Computed values

Within rigid-ion Morse (force field), the (110) surface of rutile SnO2 in P42/mnm (6.7 Å film) is found to have a surface energy γ of 1.83 J m-2. Within DFT-PBEsol, the (010) surface of CoNiGe2 in Pmc21 (17.8 Å film) is found to have a density of states within about 0.2 eV of the Fermi energy of 0.399 states/eV per atom. Within DFT-PBEsol, a neutral Ge vacancy (next to 4 Ge) in hexagonal SnGe3 in P6_3mc, no. 186 (periodic cell with 32 atoms) is found to have an average outward breathing displacement of the defect's nearest neighbours of -0.582 angstrom and a displacement d_max of the most displaced host atom of 2.063 angstrom. Within DFT-r2SCAN, the platinum(110) surface (8.4 Å thin film) is found to have a work function of 5.45 eV. Experimentally, the (110) surface of Pt (Fm-3m) has a work function of 5.4 eV ((110) face). Within DFT-PBEsol, monoclinic MgZnCdO3 in Cm, no. 8 is found to have an E_form of -1.68 eV atom⁻¹. Within rVV10, L10 NiFe in P4/mmm is found to have a density of states within about 0.2 eV of the Fermi energy of 0.647 states/eV per atom, a mean Fermi speed of 4.456 10⁵ m/s, a spin polarisation of the electronic states near the Fermi level of -22.55 % and a highest spin moment of any atom of 2.476 μ_B. Experimentally, NiFe (alloy, Fm-3m) has an ordered moment of 2.6 μB (for Fe, neutron diffuse scattering). Within r2SCAN+D3(BJ)-ATM, a 2D form of 3R-tungsten(IV) sulfide in R3m, no. 160 (thickness of 2 layers) is found to have a cleavage energy Ecl of 0.33 J m-2. wurtzite beryllium monoxide in P6_3mc, no. 186 was studied in DFT-PBEsol, where its E_form equals -2.83 eV atom⁻¹. Experiment gives it a formation enthalpy of -598.7 kJ/mol, or -3.1027 eV/atom (bromellite, 298 K). Within SCAN, cubic PdCd3 in Pm-3m, no. 221 is found to have a density of states within about 0.4 eV of the Fermi energy of 0.304 states/eV per atom. Ge incorporated on the Al sublattice in a sheet of aluminium monosulfide (1 out of 18) was studied in DFT-r2SCAN, where its work function equals 3.95 eV. Within DFT-HSE06, the (001) surface of In2PAs in P213 (11.1 Å film) is found to have an ionisation energy of 5.27 eV. As substituting for Se in a sheet of SnSSe (14.3% As) was studied in DFT-HSE06 (remark: doubtful: the k-mesh, or the interpolation on it, may be too coarse), where its calculated largest energy gap near the Fermi level equals 1.162 eV, its net μ_spin per cell equals 0.000 μ_B and its highest spin moment of any atom equals 0.000 μ_B.